Calculations on beta-trilithium nitride with DFT-r2SCAN yield a volume of 8.4 Å3/atom. When Li3N (P6/mmm) is measured, the volume is 11.36 Å³/atom (diffraction). Calculations on rhombohedral Sn3CuAu2 (R-3c) with DFT-HSE06 yield a formation energy per atom of -0.09 eV per atom.